DFT results

[DFT (r2SCAN)] MgGeP2 (I-42d), +0.8% uniaxial strain along [001]: lowest Γ-point phonon frequency excluding acoustic modes (imaginary reported as negative) = 114.6 cm^-1, average high-frequency dielectric constant = 8.396, directionally averaged long-wavelength refractive index = 2.897
[PET-OMat-S (machine-learned potential)] BaSrPdZn (R3m): lowest Γ-point phonon frequency excluding acoustic modes (imaginary reported as negative) = 58.29 cm^-1
[DFT (r2SCAN)] wolframite-type MgMoO4 (P2/c), -2.4% isotropic strain within the (001) plane: lowest Γ-point phonon frequency excluding acoustic modes (imaginary reported as negative) = 113.4 cm^-1, average high-frequency dielectric constant = 4.609, directionally averaged long-wavelength refractive index = 2.147; vs observed: unstrained MgMoO4 (C2/m): refractive index 1.84 (powder, at 589 nm, greatest principal value, grain immersion in white light)
[DFT-PBEsol] MgPd2Zn (Cmmm): lowest Γ-point phonon frequency excluding acoustic modes (imaginary reported as negative) = 73.15 cm^-1, dimensionless electron–phonon coupling λel-ph = 0.163, average distance an electron travels between collisions at 300 K = 30.45 nm
[hybrid DFT (HSE06)] Cs4H4TeS3 (Cm), constrained to the Rb4H4TeS3 lattice: lowest Γ-point phonon frequency excluding acoustic modes (imaginary reported as negative) = 21.23 cm^-1
[PET-MAD-S 1.6+D3(BJ) (machine-learned potential)] HfTeSe2S2 (P-1): lowest Γ-point phonon frequency excluding acoustic modes (imaginary reported as negative) = 31.62 cm^-1
[PET-OMAD-S (machine-learned potential)] TiCuGaAl (Pmmm): lowest Γ-point phonon frequency excluding acoustic modes (imaginary reported as negative) = 131.4 cm^-1
[vdW-DF3-opt1] delafossite ScCuO2 (R-3m): lowest Γ-point phonon frequency excluding acoustic modes (imaginary reported as negative) = 133.7 cm^-1
[r2SCAN+D3(BJ)] BeAuVO4 (I-4), on the lattice of BeAgVO4: lowest Γ-point phonon frequency excluding acoustic modes (imaginary reported as negative) = -60.78 cm^-1
[DFT-PBEsol] Ti3N (R-3c): lowest Γ-point phonon frequency excluding acoustic modes (imaginary reported as negative) = 154.7 cm^-1, phonon resistivity ρph perpendicular to c at T = 300 K = 91.26 uOhm cm, phonon-induced electrical resistivity in the c direction at 300 K = 46.87 uOhm cm, dimensionless electron–phonon coupling λel-ph = 0.485, average distance an electron travels between collisions at 300 K = 2.204 nm
[MACE-MPA-0+D3(BJ) (machine-learned potential)] CdHgZn5Se7 (R3m): lowest Γ-point phonon frequency excluding acoustic modes (imaginary reported as negative) = 17.61 cm^-1
[DFT (r2SCAN)] HgZn4Te5 (I-4m2): lowest Γ-point phonon frequency excluding acoustic modes (imaginary reported as negative) = 23.94 cm^-1
[hybrid DFT (HSE06)] Ti2TaMo3 (Cmmm), ε = +2% along [100], all other strain components zero: lowest Γ-point phonon frequency excluding acoustic modes (imaginary reported as negative) = 107.7 cm^-1
[PET-OMat-S (machine-learned potential)] In4AlN5 (R3m), -1.5% [1-100] uniaxial strain: lowest Γ-point phonon frequency excluding acoustic modes (imaginary reported as negative) = 54.28 cm^-1
[DFT (r2SCAN)] LuFCl2 (C2/c): lowest Γ-point phonon frequency excluding acoustic modes (imaginary reported as negative) = 81.23 cm^-1, average high-frequency dielectric constant = 3.356, directionally averaged long-wavelength refractive index = 1.832
[SG4] Sc2ZnAl (P4/mmm): lowest Γ-point phonon frequency excluding acoustic modes (imaginary reported as negative) = 154.0 cm^-1